Computed values

NiTe2 (space group P63/mmc) was studied in r2SCAN meta-GGA, where its bulk modulus K equals 36 GPa. Measurements on NiTe2 (P-3m1) find a bulk modulus of 53.3 GPa (synchrotron powder XRD at room temperature).
Mn3Ge2 (space group #166) was studied in r2SCAN meta-GGA, where its shear elastic modulus equals 70 GPa and its modulus of elasticity in tension equals 159 GPa.